First-principles data

1. yttrium aluminum garnet (Y3Al5O12): DFT-r2SCAN net magnetization 0.0 Bohr magnetons per atom
2. MoTeSe in P-3m1: rev-vdW-DF2 net magnetization 0.0 Bohr magnetons per atom
3. Be2Si2BAs5 in I-42d: r2SCAN+rVV10 net magnetization 0.0 Bohr magnetons per atom
4. TiNbAl2 in Amm2: DFT-r2SCAN net magnetization 0.0 Bohr magnetons per atom
5. strontium lanthanum zinc oxide SrLa2ZnO5 in I4/mcm: DFT-r2SCAN net magnetization 0.0 Bohr magnetons per atom
6. Sr6Zn3Ga2Ge2Se16 in I2_13: r2SCAN+rVV10 net magnetization 0.0 Bohr magnetons per atom
7. Zn2GaAlAs2S2 in Pm: DFT-r2SCAN net magnetization 0.0 Bohr magnetons per atom
8. silver chromium selenide AgCrSe2 in R3m: r2SCANh net magnetization 0.0 Bohr magnetons per atom [measured: saturation moment per atom 0.7 μB (hexagonal delafossite-type, polar R3m, single crystal, in a saturating field, pulsed-field magnetization)]